First-principles data

SrAl2HfO6 in No. 123 by PBEsol => unit-cell parameter a 3.675 Å, c-axis lattice parameter 7.366 Å, ρ 6.944 g/cm³, ⟨dNN⟩ 1.975 Å
CoCdSb2S2 in Pm, -3% biaxial strain in the (001) plane by LDA => unit-cell parameter a 5.006 Å, b 3.608 Å, c-axis lattice parameter 6.368 Å, ρ 6.918 g/cm³, ⟨dNN⟩ 2.378 Å, shortest center-to-vertex distance in the Cd coordination polyhedron 2.538 Å
Hf8Al2C3N3 in No. 164 by PBE => unit-cell parameter a 3.252 Å, c-axis lattice parameter 24.91 Å, ρ 11.36 g/cm³, ⟨dNN⟩ 2.362 Å
hexagonal GeO2 by PBEsol => unit-cell parameter a 4.988 Å, c-axis lattice parameter 5.692 Å, ρ 4.251 g/cm³; vs measured: a = 4.987, c = 5.652 Å (alpha-quartz type, 300 K, diffraction), density 4.25 g/cm³ (hexagonal, 298 K)